Simulation summary

Crystal, Symmetry, System, experiment, Functional, Result
Ag5Au3, Pmm2, -, -, EAM (force field), V/N 16.9 Å^3/atom
(11-20) trigonal Pb2CdSTe2 surface, "P-3m1, #164", d_slab = 8.7 Å, -, HSEsol, IP 5.18 eV
α-TeO2, P41212, -, "smallest direct gap = 3.79 eV (alpha-TeO2 (paratellurite), powder, diffuse reflectance spectroscopy)", HSE03, calculated minimum vertical band gap 3.955 eV
(11-20) rhombohedral HgZn4SeTe4 surface, "R3m, #160", d_slab = 4.3 Å, -, HSE06, mean nearest-neighbour (NN) spacing 2.544 angstrom; geometric slab thickness excluding atomic radii 3.014 angstrom; closest atom–atom distance 2.391 angstrom